{"compound": "TlZnGaO4", "space_group": "R3m", "method": "hybrid DFT (HSE06)", "theoretical band gap Eg [eV]": 1.96}
{"compound": "La11Ni4Zn9", "space_group": "Cmmm", "method": "DFT (r2SCAN)", "net magnetization [T]": 0.012, "spin polarization of the density of states at the Fermi level [%]": 4}
{"compound": "Fe11Si", "space_group": "Cmmm", "method": "DFT (r2SCAN)", "minimum Fe–Fe interatomic distance [Å]": 2.45, "Fe–Si nearest-neighbor distance [Å]": 2.47}
{"compound": "KCu3S2", "space_group": "C2/m", "method": "r²SCAN + spin-orbit coupling", "r2SCAN Eg w/ SOC [eV]": 0.77, "observed": "band gap = 1.46 eV (powder, UV-vis absorption)"}
{"compound": "Fe2CrO4", "space_group": "P4_1", "method": "r²SCAN+U", "per-atom electron population of the occupied Fe(3d) states": 6.0, "occupied Fe 3d band center relative to the valence band maximum [eV]": -4.93, "per-atom electron population of the occupied Cr(3d) states": 4.1, "occupied Cr 3d band center relative to the valence band maximum [eV]": -3.20, "per-atom electron population of the occupied O(2p) states": 5.1, "occupied O 2p band center relative to the valence band maximum [eV]": -4.54}
{"compound": "Tl2HgPuCl6", "space_group": "R3", "method": "r²SCAN+U", "net magnetization [T]": 0.12}
{"compound": "Ba6SbI5", "space_group": "C2/m", "method": "r²SCAN+rVV10", "N(EF) with SOC [per eV per atom]": 0.53}
{"compound": "ZnCoP2O7", "space_group": "C2", "method": "r²SCAN+U shifted to the HSE06 gap", "refractive index at 589 nm at 16° to the c axis": 1.72, "b-axis refractive index at 589 nm": 1.74, "refractive index for 589 nm light polarised at an angle of 30° to the a-axis": 1.74}
{"compound": "Rb2S2", "space_group": "P-62m", "method": "r²SCAN + spin-orbit coupling", "valence-band spin-splitting energy [meV]": 0.00, "conduction band spin-splitting energy [meV]": 0.00}
{"compound": "Ca2TiSn2O8", "space_group": "C2/m", "method": "hybrid DFT (HSE06)", "theoretical smallest direct band-gap energy Eg,dir [eV]": 4.43, "theoretical band gap in the presence of spin-orbit coupling [eV]": 4.19, "theoretical SOC-corrected minimum direct gap [eV]": 4.43}
{"compound": "Tc3NiP4", "space_group": "Pm", "method": "DFT (r2SCAN)", "L* (CIELAB colour)": 75, "color coordinate a*": -1, "CIE b*": 3, "CIELAB chroma C*": 3}
{"compound": "Zr5AlSb2", "space_group": "I4/mcm", "method": "DFT (r2SCAN)", "unscreened plasma frequency [eV]": 2.72, "√⟨v_F²⟩ [×10⁵ m/s]": 3.46, "figure of merit ρ0λ [×10⁻¹⁶ Ω m²]": 24.9, "min. plasma freq. [eV]": 1.86, "ħω_p (max) [eV]": 3.92, "product of bulk resistivity and mean free path (ρ0λ) along the optimal axis [×10⁻¹⁶ Ω m²]": 13.3}